Calculated properties

Calculations on trigonal CSi3 (space group #156) with PET-OMat-S (machine-learned potential) yield an E_form of 0.27 eV per atom. Calculations on Sn4S5Se3 (space group Cm) (Cm order with 46% unlike pairs) with PBE+D3 (remark: doubtful: it includes the strain energy of another functional's geometry) yield an E_form of -0.44 eV per atom. With GGA-PBEsol, we obtain for orthorhombic ZnPb2Se2Te (space group #71) an E_form of -0.36 eV per atom. Calculations on Li2BiAsF12 (space group P-1) with GGA-PBE yield an E_form of -2.27 eV per atom. Calculations on tetragonal Al2LuLaO6 (space group #125) with MACE-MPA-0 (machine-learned potential) yield an E_form of -3.42 eV per atom. Calculations on Pb2OSe (space group P-4m2) with DFT-LDA yield an E_form of -0.47 eV per atom. With GGA-PBE, we obtain for rhombohedral HfZr3Se8 (space group #166) (remark: doubtful: it includes the strain energy of another functional's geometry) an E_form of -1.03 eV per atom. With PBE+U, we obtain for rhombohedral AgGdNa2I6 (space group #146) an E_form of -1.32 eV per atom. Calculations on trigonal Sn3S5Se (space group #156) with PBE+D3 yield an E_form of -0.41 eV per atom. Calculations on orthorhombic SnAuAg2 (space group #25) with GGA-PBEsol yield an E_form of -0.08 eV per atom. With DFT-LDA, we obtain for Sn2GeSiO8 (space group Cmm2) (remark: doubtful: it includes the strain energy of another functional's geometry) an E_form of -2.22 eV per atom. With r²SCAN, we obtain for Y4Al4Ge3Si (space group Amm2) (remark: doubtful: it includes the strain energy of another functional's geometry) an E_form of -0.71 eV per atom. With MACE-MPA-0 (machine-learned potential), we obtain for CePt2Si2 (space group P4/nmm) an E_form of -1.10 eV per atom. Calculations on GaAl2 (space group P-3m1) with SevenNet-l3i5 (machine-learned potential) (remark: doubtful: it relaxed to a cell whose proportions differ from the given one's by over 8%) yield an E_form of 0.02 eV per atom. Calculations on cubic Au8S (space group #216) with PET-OMAD-S (machine-learned potential) yield an E_form of 0.31 eV per atom. Calculations on orthorhombic VTiSi2 (space group #47) with RPBE (remark: doubtful: it includes the strain energy of another functional's geometry) yield an E_form of -0.36 eV per atom. With AM05, we obtain for rhombohedral GaIn4AsSb4 (space group #166) (remark: doubtful: it includes the strain energy of another functional's geometry) an E_form of 0.01 eV per atom. With GGA-PBE, we obtain for hexagonal CuTi (space group #194) an E_form of 0.34 eV per atom. Measurements on CuTi (P4/nmm) find a formation enthalpy of -22.2 kJ/mol (powder, calorimetry). Calculations on orthorhombic Ru3TaC4 (space group #65) with PET-OMAD-S (machine-learned potential) yield an E_form of 0.49 eV per atom. With GGA-PBEsol, we obtain for monoclinic HfSiO4 (space group #3) an E_form of -2.98 eV per atom. Experimentally, HfSiO4 (hafnon (zircon structure), I41/amd) has a formation enthalpy of -2050.6 kJ/mol (298 K, drop solution calorimetry). With GGA-PBE, we obtain for PtNi3Ti2Si2 (space group Pm) an E_form of -0.65 eV per atom. Calculations on monoclinic Co2PdPbO4 (space group #10) with GGA-PBE yield an E_form of -0.85 eV per atom. Calculations on orthorhombic Hf3GeO8 (space group #25) with MACE-MPA-0 (machine-learned potential) yield an E_form of -3.12 eV per atom. With PET-MAD-S 1.6 (machine-learned potential), we obtain for In3GaAs4 (space group R3m) an E_form of -0.37 eV per atom.